First-principles data

As measured, ZnTa2O6 (Pbcn) has a volume of 11.32 Å³/atom (diffraction). We ran DFT (PBEsol) on trirutile ZnTa2O6 and found that its volume is 11 Å³ per atom.
Experiment gives CaMn2O4 (Pbcm) a volume of 10.91 Å³/atom (300 K, diffraction). We ran r2SCAN+D3 on marokite (CaMn2O4) and found that its volume is 11 Å³ per atom.
Experiment gives Li2ZrF6 (P-31m) a volume of 11.12 Å³/atom (diffraction). When trigonal Li2ZrF6 is calculated with DFT-LDA, the volume is 10 Å³ per atom.
Measurements on YbAgGe (P-62m) find a volume of 19.81 Å³/atom (diffraction). We ran SCAN on YbAgGe in P-62m and found that its volume is 20 Å³ per atom.
Experimentally, BaGd2CuO5 (Pnma) has a volume of 14.16 Å³/atom (diffraction). We ran HSE06 hybrid DFT on green phase BaGd2CuO5 and found that its volume is 14 Å³ per atom.
When WCl4 in #12 is calculated with optB88-vdW, the volume is 23 Å³ per atom.
Measurements on Th3Si2 (P4/mbm) find a volume of 25.50 Å³/atom (diffraction). We ran MS2 on Th3Si2 in P4/mbm and found that its volume is 25 Å³ per atom.
Experiment gives Cd4P2I3 (Pbca) a volume of 28.83 Å³/atom (diffraction). When Cd4P2I3 in #61 is calculated with rev-vdW-DF2, the volume is 29 Å³ per atom.
When C14 NbFe2 is calculated with r2SCAN+D4, the volume is 14 Å³ per atom.
Experiment gives Ga2SnGeS6 (Fdd2) a volume of 23.79 Å³/atom (298 K, diffraction). We ran rev-vdW-DF2 on Ga2SnGeS6 in #43 and found that its volume is 24 Å³ per atom.
When Bi6Cu3S10I (Pnma) is measured, the volume is 23.98 Å³/atom (296 K, diffraction). When Bi6Cu3S10I in Pnma is calculated with SCAN, the volume is 24 Å³ per atom.
As measured, W10O29 (P2/m) has a volume of 13.67 Å³/atom (diffraction). We ran optB88-vdW on beta-tungsten oxide (W10O29) and found that its volume is 14 Å³ per atom.
When K2Hg(CN)4 (Fd-3m) is measured, the volume is 23.61 Å³/atom (diffraction). When K2Hg(CN)4 in #227 is calculated with AM05, the volume is 25 Å³ per atom.
Experiment gives Ba2GdNbO6 (I4/m) a volume of 15.33 Å³/atom (diffraction). When Ba2GdNbO6 in #87 is calculated with r2SCAN0, the volume is 15 Å³ per atom.
In experiments on CuAlSe2 (I-42d), the volume is 21.54 Å³/atom (diffraction). When chalcopyrite CuAlSe2 in #122 is calculated with BEEF-vdW, the volume is 23 Å³ per atom.
When half-Heusler GdPdBi is calculated with rVV10, the volume is 27 Å³ per atom.